Simulation summary

Mg2Pd6Ag (P42/mnm) by r²SCAN → magnetic moment per atom 0.00 Bohr magnetons per atom
cubic Ag7Ti (Fm-3m) by r²SCAN (remark: the magnetic order is undecided) → magnetic moment per atom 0.00 Bohr magnetons per atom
Bi2TeSe5 (P21/m) by r2SCAN+rVV10 → magnetic moment per atom 0.00 Bohr magnetons per atom
Mn3Au4O8 (P2/m) by r2SCAN+U (remark: the magnetic order is undecided) → magnetic moment per atom 0.00 Bohr magnetons per atom
orthorhombic O7Ru2W (Cmmm) by r2SCAN+rVV10 → magnetic moment per atom 0.00 Bohr magnetons per atom
HgMn3Te4 (P-4m2) by r2SCAN+rVV10 → magnetic moment per atom 0.00 Bohr magnetons per atom
hexagonal As2BiMn4 (P63/mmc) by r²SCAN → magnetic moment per atom 0.00 Bohr magnetons per atom
wurtzite indium monoantimonide by r2SCAN+rVV10 → magnetic moment per atom 0.00 Bohr magnetons per atom
cubic Ir3NaNd2O11 (Pn-3) by r²SCAN (remark: 4f moments left out) → magnetic moment per atom 0.00 Bohr magnetons per atom
TiMnRu2 (Fm-3m) by r²SCAN → magnetic moment per atom 0.00 Bohr magnetons per atom
monoclinic GeS5Sr2Zn (P21/c) by r2SCAN+rVV10 → magnetic moment per atom 0.00 Bohr magnetons per atom
orthorhombic B3Ru5Ti2 (Pnma) by r²SCAN → magnetic moment per atom 0.00 Bohr magnetons per atom
Zr2Ta8Mn9 (I4/mmm) by r²SCAN → magnetic moment per atom 0.00 Bohr magnetons per atom
LaV3O6 (C2/m) by r2SCAN+U → magnetic moment per atom 0.00 Bohr magnetons per atom
orthorhombic Ni2Pd6Te (Immm) by r²SCAN → magnetic moment per atom 0.28 Bohr magnetons per atom
Pt3S2 (Immm) by r2SCAN+rVV10 → magnetic moment per atom 0.00 Bohr magnetons per atom
tetragonal titanium diboride (I41/amd) by r²SCAN → magnetic moment per atom 0.00 Bohr magnetons per atom
trigonal CoGaNbO6 (P312) by r2SCAN+U → magnetic moment per atom 0.00 Bohr magnetons per atom
orthorhombic GeScTa6 (Cmcm) by r²SCAN → magnetic moment per atom 0.00 Bohr magnetons per atom
rhombohedral Ni4O8Zn (R-3m) by r2SCAN+U → magnetic moment per atom 0.00 Bohr magnetons per atom
rhombohedral Al2MgO6Ru (R-3) by r²SCAN → magnetic moment per atom 0.00 Bohr magnetons per atom
rhombohedral BaLaLiO6Te (R3) by r2SCAN+rVV10 → magnetic moment per atom 0.00 Bohr magnetons per atom
orthorhombic F5K3Sr (Cmcm) by r²SCAN → magnetic moment per atom 0.00 Bohr magnetons per atom
Li2VO2F (Cmcm) by r2SCAN+U → magnetic moment per atom 0.00 Bohr magnetons per atom
orthorhombic HfNa2S3 (Cmcm) by HSE06 → magnetic moment per atom 0.00 Bohr magnetons per atom
tetragonal Ge3N5Sc (I4/m) by r²SCAN → magnetic moment per atom 0.00 Bohr magnetons per atom
1T-CrTe2 (P-3m1) by r2SCAN+rVV10 (remark: the magnetic order is undecided) → magnetic moment per atom 0.85 Bohr magnetons per atom [observed: saturation moment per atom = 0.5667 μB]
tetragonal barium indium oxide (I422) by r2SCANh → magnetic moment per atom 0.00 Bohr magnetons per atom
orthorhombic CrRb2Te2 (Cmce) by r2SCAN+rVV10 (remark: the magnetic order is undecided) → magnetic moment per atom 0.00 Bohr magnetons per atom
Ca3MnN3 (Cmcm) by r²SCAN → magnetic moment per atom 0.00 Bohr magnetons per atom
monoclinic N24Si17V (Pm) by r²SCAN (remark: the magnetic order is undecided) → magnetic moment per atom 0.02 Bohr magnetons per atom
monoclinic BeCu3O5Zn (Cm) by r2SCAN+U → magnetic moment per atom 0.00 Bohr magnetons per atom